DFT (PBE) gives B2 MgAg [Pm-3m] a V/N of 18.5 Å^3/atom. In experiments on it, the volume is 17.64 Å³/atom (diffraction).
DFT (PBEsol) gives NaCl-type TbAs (+0.5% axial strain in the [110] direction) a near-Fermi-level density of states (DOS, window half-width ≈ 0.2 eV) of 3.026 states/eV per atom, a Fermi-surface average of vF of 0.481 10⁵ m/s, a spin polarization near EF of -95.65 %, a maximum atom-resolved spin moment of 5.800 μB, an E_strained − E_unstrained of 0.139 meV/atom and a uniaxial stress (+ tensile, − compressive) of 0.529 GPa. As measured, unstrained TbAs (Fm-3m) has an ordered moment of 7.7 μB (powder, for Tb, neutron diffraction).
PET-OMAD-S+D3(BJ) (machine-learned potential) gives In8Te3Se3S2 [No. 156] (+1.5% shear deformation between [1-100] and [0001]) an E_strained − E_unstrained of 0.163 meV/atom and a shear stress of 0.152 GPa.
DFT (LDA) predicts that SrSnHf2O6 [No. 123] (remark: doubtful: it includes the strain energy of another functional's geometry) has a formation enthalpy of -3.18 eV/atom.
DFT (PBEsol) gives AgBiO2 [No. 99] (remark: without LO-TO splitting) a highest phonon wavenumber at q = 0 (without LO–TO splitting) of 373 cm⁻¹.
MACE-MPA-0 (machine-learned potential) predicts that CoFe [No. 65] has a Hill shear modulus of 83.89 GPa, a Hill Young's modulus EH of 221.5 GPa, an E − E(P-6m2) of -78.85 meV/atom, a Hill-averaged Poisson ratio of 0.320, a longitudinal sound speed in the polycrystalline material of 6.214 km/s and a polycrystalline shear wave velocity of 3.196 km/s.
r2SCAN+rVV10 predicts that rhombohedral graphite (C) [No. 166] (+2% (0001) biaxial strain, out-of-plane dimension fixed) (remark: without LO-TO splitting) has a highest phonon wavenumber at q = 0 (without LO–TO splitting) of 1473 cm⁻¹. Experimentally, unstrained C (diamond, Fd-3m) has a highest zone-centre phonon of 1332.3 cm⁻¹ (triply degenerate, only first-order mode, Raman).
DFT (PBEsol) gives NaMo6Se8 [R-3] (at 4 GPa) a near-Fermi-level density of states (DOS, window half-width ≈ 0.4 eV) of 0.535 states/eV per atom.
GFN1-xTB (tight binding) gives RuCo3Si8 [No. 12] a lowest zone-centre optic mode frequency (negative when imaginary) of -43.68 cm⁻¹.
PW91 predicts that CdMg4S5 [No. 160] has a formation enthalpy of -1.39 eV/atom.
PBEsol+U predicts that SnSiO4 [No. 14] has a calculated direct band gap of 1.608 eV.
DFT (LDA) predicts that Si3Sn [P-4m2] has a V/N of 22.8 Å^3/atom.
DFT (PBE) gives Zn3P2O8 [No. 15] (+1.2% axial strain in the [001] direction) an E_strained − E_unstrained of 0.158 meV/atom and a uniaxial stress (+ tensile, − compressive) of 0.512 GPa.
DFT (LDA) predicts that GeSSe [P3m1] (-0.5% uniaxial strain along [1-100]) has a V/N of 20.0 Å^3/atom.
PET-MAD-S 1.6+D3(BJ) (machine-learned potential) predicts that CuAu-ordered GaAlN2 [No. 115] (+1.5% axial strain in the [001] direction) has an E_strained − E_unstrained of 1.602 meV/atom and a uniaxial stress (+ tensile, − compressive) of 3.080 GPa.
DFT (PBE) gives Nb2ZrO6 [No. 71] a V/N of 10.6 Å^3/atom.
HSE06@PBE predicts that Al2AsP [No. 160] has a calculated bandgap energy of 2.10 eV.
DFT (PBE) gives Li2Nb2O3Se3 [No. 146] (remark: doubtful: it includes the strain energy of another functional's geometry) a formation enthalpy of -1.48 eV/atom.
PBE+U gives MnNiTi2O6 [No. 146] a formation enthalpy of -2.78 eV/atom.
DFT (PBE) gives TiSiO4 [Cmmm] (+2.4% uniaxial strain along [100], other dimensions held) (remark: without LO-TO splitting) a highest phonon wavenumber at q = 0 (without LO–TO splitting) of 812 cm⁻¹.
PET-OMAD-S (machine-learned potential) gives rock-salt InP [Fm-3m] a bulk modulus of 80 GPa. As measured, InP (Fm-3m) has a bulk modulus of 130 GPa (6-coordinate, high-pressure phase).
PBE+D3(BJ) gives InGa3S4 [P3m1] a mass per unit volume of 4.133 g cm⁻³, an average nearest-neighbor distance of 2.401 Å, a lattice parameter a of 3.668 Å, a length of lattice vector c of 15.60 Å and a S-site bond length averaged over the 3 nearest neighbours of 2.401 Å.
rev-vdW-DF2 predicts that α-MoTe2 has a calculated bandgap energy of 0.70 eV. When it is measured, the band gap is 1.0 eV (2H).
vdW-DF gives NiVO3 [No. 63] a total magnetic moment per atom of 0.49 μB/atom.